According to DFT (r2SCAN), triclinic CaSnP2Se6 in P1 has an enthalpy of formation of -0.7 eV/atom.
At the r²SCAN+rVV10 level, orthorhombic LaPaN2Se in Amm2 shows an enthalpy of formation of -2.1 eV/atom.
According to r²SCAN+rVV10, orthorhombic Na4SnSb3 in Fmm2 has a cell volume per atom of 26 Å³ per atom.
At the DFT (r2SCAN) level, hexagonal CaMgB4 in P6/mmm shows a mass density of 2.76 g/cc, a ΔE vs. competing phases of 210 meV atom⁻¹, an atomisation energy per atom of 4.94 eV/atom and a total DOS at the Fermi energy of 0.28 per eV per atom.
At the r²SCAN+D4 level, trigonal Li3YBi2S6 in P-3m1 shows a calculated Kane energy EP of the lowest direct interband transition of 0.57 eV and a calculated absorption onset relative to the band gap of 0.53 eV.
At the r²SCANh level, monoclinic Ba8Bi2P3I in C2 shows a cell volume per atom of 39 Å³ per atom.
According to DFT (PBEsol), hexagonal Mg2Zn2Mo5N9 in P-6m2 has a fully quasi-harmonic average linear thermal expansivity at room temperature using the PBEsol functional of 6.7 ppm/K and a fraction of the positive thermal expansion canceled by negative-Grüneisen modes at room temperature (PBEsol) of 0.0 %.
According to r²SCAN, of the electrons alone, at long wavelengths, monoclinic MoO3·H2O in Cc has an optical anisotropy Δn of 0.301 and a refractive index n of 2.026.
At the r²SCAN, static, by perturbation theory level, monoclinic NaTlHPO3 in C2 shows a powder-averaged static SHG coefficient of 1.77 pm/V and a largest static nonlinear optical coefficient d for parallel polarisations of 3.45 pm/V.
At the DFT (LDA) level, tetragonal CuScOSe in P4/nmm shows an enthalpy of formation of -2.0 eV/atom.
In experiments on Li2RhGa (F-43m), the volume is 13.72 Å³/atom (diffraction). According to DFT (r2SCAN), cubic Li2RhGa in F-43m has a cell volume per atom of 13 Å³ per atom.
According to hybrid DFT (HSE06), cubic TlBaInF6 in F-43m has a magnetic moment per atom of 0.0 Bohr magnetons per atom.